First-principles data

At the HSE06 level, Zn3BeS4 (I-42m) shows a V/N of 18.4 A^3/atom.
According to r2SCAN+rVV10, ZnBe3Se4 (P-43m) has a V/N of 18.4 A^3/atom.
According to r2SCAN, Zr3Sn (I-4) has a V/N of 23.5 A^3/atom. When Zr3Sn (Pm-3n) is measured, the volume is 22.31 Å³/atom (diffraction).
At the r2SCAN level, LiMg24Ni7O32 (P4/mmm) shows a V/N of 9.2 A^3/atom.